Calculated properties

With HSE06, we obtain for SiTeS (space group P2_1/c, no. 14) a theoretical minimum vertical gap between the valence and conduction bands of 2.75 eV.

Calculations on defect chalcopyrite CdAl2Te4 (space group I-4, no. 82) with HSE06 yield a theoretical minimum vertical gap between the valence and conduction bands of 2.52 eV and a theoretical band gap with SOC of 2.23 eV.

With HSE06, we obtain for chalcopyrite cadmium tin diphosphide a theoretical minimum vertical gap between the valence and conduction bands of 1.14 eV. Measurements on it find a band gap of 1.17 eV (chalcopyrite, 298 K, direct).

With HSE06, we obtain for M-dysprosium orthotantalate (remark: 4f levels left out) a theoretical minimum vertical gap between the valence and conduction bands of 5.87 eV.

With r²SCAN+U, we obtain for pyroxene NaGe2VO6 a theoretical minimum vertical gap between the valence and conduction bands of 1.75 eV.

Calculations on Ti4SnO10 (space group P-1, no. 2) with HSE06 yield a theoretical minimum vertical gap between the valence and conduction bands of 3.52 eV, a theoretical band gap with SOC of 3.52 eV, a ρ_calc of 4.87 g/cm³ and an E_compound − E_competing phases of 43 meV/atom.

With HSE06, we obtain for HfTi2O6 (space group Pbcn, no. 60) a theoretical minimum vertical gap between the valence and conduction bands of 4.87 eV.

With r2SCAN, we obtain for ordered Sc0.5In0.5N (space group Pna2_1, no. 33) a theoretical minimum vertical gap between the valence and conduction bands of 2.60 eV.

With r2SCAN, we obtain for SrSc2S4 (space group Pnma, no. 62) a theoretical minimum vertical gap between the valence and conduction bands of 1.72 eV.

With HSE06, we obtain for CuHg2AlTe4 (space group I-4, no. 82) a theoretical minimum vertical gap between the valence and conduction bands of 0.96 eV and a theoretical band gap with SOC of 0.70 eV.

Calculations on ZnGaON (space group Pca2_1, no. 29) with HSE06 yield a theoretical minimum vertical gap between the valence and conduction bands of 2.71 eV and a theoretical band gap with SOC of 2.71 eV.

Calculations on KCdAs (space group P4/nmm, no. 129) with HSE06 yield a theoretical minimum vertical gap between the valence and conduction bands of 0.83 eV and a theoretical band gap with SOC of 0.73 eV.

Calculations on Sr2Ca2P2O (space group I4/mmm, no. 139) with HSE06 yield a theoretical minimum vertical gap between the valence and conduction bands of 1.86 eV and a theoretical band gap with SOC of 1.83 eV.

Calculations on Ag8Au(BC4N4)7(CN)4 (space group Cm, no. 8) with HSE06 yield a theoretical minimum vertical gap between the valence and conduction bands of 4.23 eV.

Calculations on SrTi(BO3)2 (space group R-3) with HSE06 yield a theoretical minimum vertical gap between the valence and conduction bands of 4.96 eV.

With HSE06, we obtain for ZrNbO4F (space group Cc, no. 9) a theoretical minimum vertical gap between the valence and conduction bands of 4.80 eV and a theoretical band gap with SOC of 4.74 eV.

With HSE06+D3, we obtain for CdGa2Se2S2 (space group C2, no. 5) a theoretical minimum vertical gap between the valence and conduction bands of 2.85 eV, a theoretical band gap with SOC of 2.79 eV, a ρ_calc of 4.83 g/cm³ and an E_compound − E_competing phases of 3 meV/atom. As measured, CdGa2Se2S2 (phase not stated) has a band gap of 2.67 eV (300 K, direct, absorption).

Calculations on GdBiSe3 (space group R3m, no. 160) with HSE06 yield a theoretical minimum vertical gap between the valence and conduction bands of 1.59 eV.

With HSE06, we obtain for CsLuCdTe3 (space group Cmcm, no. 63) a theoretical minimum vertical gap between the valence and conduction bands of 2.30 eV and a theoretical band gap with SOC of 1.97 eV.

With HSE06, we obtain for Sr2ZnN2 (space group I4/mmm) a theoretical minimum vertical gap between the valence and conduction bands of 1.67 eV, a ρ_calc of 4.69 g/cm³ and an E_compound − E_competing phases of -112 meV/atom.

With HSE06, we obtain for KAuO (space group I4/mmm, no. 139) a theoretical minimum vertical gap between the valence and conduction bands of 3.04 eV.

With HSE06, we obtain for CuAlP2S6 (space group R3, no. 146) a theoretical minimum vertical gap between the valence and conduction bands of 3.39 eV.

With HSE06, we obtain for K2PtCl6-type rubidium hexachlorozirconate a theoretical minimum vertical gap between the valence and conduction bands of 4.84 eV and a theoretical band gap with SOC of 4.79 eV.

Calculations on Rb4B9S9 (space group P-1, no. 2) with HSE06 yield a theoretical minimum vertical gap between the valence and conduction bands of 4.10 eV and a theoretical band gap with SOC of 4.06 eV.

Calculations on Cs4BaI6 (space group R-3c, no. 167) with r2SCAN yield a theoretical minimum vertical gap between the valence and conduction bands of 4.47 eV and a theoretical band gap with SOC of 4.16 eV.

Calculations on Bi7V8ReO32 (space group P1, no. 1) with HSE06 yield a theoretical minimum vertical gap between the valence and conduction bands of 1.83 eV.

With HSE06, we obtain for CsBi2Br7 (space group P-1, no. 2) a theoretical minimum vertical gap between the valence and conduction bands of 3.73 eV and a theoretical band gap with SOC of 2.82 eV.

Calculations on In2SnTe (space group I-42d, no. 122) with HSE06 yield a theoretical minimum vertical gap between the valence and conduction bands of 0.23 eV, a ρ_calc of 5.41 g/cm³ and an E_compound − E_competing phases of 16 meV/atom.

Calculations on MgHgZn2Se4 (space group I-4, no. 82) with r²SCAN+rVV10 yield a theoretical minimum vertical gap between the valence and conduction bands of 1.36 eV.

Calculations on Cs16Hg7SnI8Br24 (space group Cm) with HSE06 yield a theoretical minimum vertical gap between the valence and conduction bands of 2.81 eV, a theoretical band gap with SOC of 2.71 eV, a ρ_calc of 4.15 g/cm³ and an E_compound − E_competing phases of 9 meV/atom.

Calculations on M-terbium orthotantalate with HSE06 (remark: 4f levels left out) yield a theoretical minimum vertical gap between the valence and conduction bands of 5.87 eV and a theoretical band gap with SOC of 5.67 eV. In experiments on it, the band gap is 4.0 eV (optical transmittance).

With HSE06, we obtain for Mg2GaSbN4 (space group Pmn2_1, no. 31) a theoretical minimum vertical gap between the valence and conduction bands of 2.64 eV and a theoretical band gap with SOC of 2.64 eV.